Sc4ZrCd5 [P4/mmm, No. 123] | r2SCAN | density of states within about 0.2 eV of the Fermi level 0.886 states/eV per atom | shear modulus (Hill average) 36.96 GPa | Young's modulus (Hill average) 95.71 GPa | elastic constant C11 99.65 GPa | elastic constant C12 65.99 GPa | elastic constant C13 68.01 GPa
Sr2LaRuO6 [P-1, No. 2] | WC | largest spin moment on one atom 1.517 μB
InYSe2 [Cmme] | SevenNet-0 (machine-learned potential) | volume 26.4 Å³ per atom
FeIn5 [I4/mcm, No. 140] | HSE12 | magnetic moment 0.49 μB per atom
Ni3Ge [Fm-3m, No. 225] | MN15-L | density of states within about 0.2 eV of the Fermi level 0.645 states/eV per atom | mean Fermi velocity 4.804 10⁵ m/s
Eu [P63/mmc] | HSE06 | magnetic moment 7.46 μB per atom
Pb5STe4 [R-3m] | HSE06 | calculated band gap 1.06 eV
Rb4OsO4 [C2/m] | r2SCAN (remark: doubtful) | electron effective mass 3.71 electron masses
C8H8BrNO2 [P2_1, No. 4] | r2SCAN+D3(BJ) | lattice constant b 9.083 Å | lattice constant c 11.84 Å | density 1.861 g/cm³ | mean distance to the nearest neighbour 1.185 Å | β of the conventional cell 97.56 ° | shortest distance from N to its first shell of neighbours 1.008 Å; vs experiment: a = 3.985, b = 9.108, c = 12.141 Å (single crystal, 296 K, single-crystal X-ray diffraction, on the paper's own axes)
Zn3Se2Te [I-4m2, No. 119] | PBEsol (remark: doubtful) | mean electronic relative permittivity 8.155 | long-wavelength refractive index (mean over directions) 2.856
PtCu15 [P-6m2] | EAM (force field) (remark: without LO-TO splitting) | highest zone-center phonon 278 cm⁻¹
Sc4Ru3Pd [I4/mmm, No. 139] | r2SCAN | formation energy -0.72 eV per atom